First-principles data

LaVO$_2$(IO$_3$)$_4$·H$_2$O (space group P2$_1$)
functional: DFT (r2SCAN)
cell volume per atom: 14.1 Å3/atom
measured: volume = 14.03 Å³/atom (293 K, diffraction)

Cl2 Hg1 Tl2 (space group Cmcm)
functional: r2SCAN+rVV10 shifted to the HSE06 gap
refractive index in the long-wavelength limit: 2.58
electronic contribution to the dielectric constant: 6.68
refractive index at 589 nm: 2.79
optical anisotropy Δn in the long-wavelength limit: 0.207
birefringence at a wavelength of 589 nm: 0.210
direct optical absorption onset E$_{onset}$ at 1 μm⁻¹: 1.73 eV

Ni1 Pt1 Ru1 Ta1 (space group Pmmm)
functional: DFT (r2SCAN)
electronic density of states N(E$_F$) with SO coupling: 0.37 per eV per atom
binding energy per atom relative to free atoms (SOC included): 6.34 eV atom⁻¹

Ba1 Cs1 Se4 U1 (space group Cmcm)
functional: r2SCAN+rVV10
absolute local spin moment on U including SOC: 1.17 Bohr magnetons

Ge3 Se1 Te4 Y8 (space group R$\bar{3}$m)
functional: r2SCAN+rVV10
mean atoms-in-molecules (AIM) basin volume for Y: 16.6 Å^3
mean atoms-in-molecules (AIM) basin volume for Ge: 35.4 Å^3
mean atoms-in-molecules (AIM) basin volume for Te: 40.4 Å^3
mean atoms-in-molecules (AIM) basin volume for Se: 33.0 Å^3

Y3Mg3Au2Ga (space group P-62m)
functional: DFT (r2SCAN)
density of states at the Fermi energy: 0.66 per eV per atom

LiBaGdO3 (space group Cmcm)
functional: DFT (r2SCAN)
valence-band separation E$_{v1}$ − E$_{v2}$ within the VBM spin channel: 0.00 eV

Tl2AgPaTe4 (space group P2/m)
functional: r2SCAN+rVV10
hull distance: 54 meV/atom
cohesive energy of the solid: 3.64 eV atom⁻¹
theoretical density: 8.03 g/cm^3
formation enthalpy with spin-orbit coupling: -0.521 eV atom⁻¹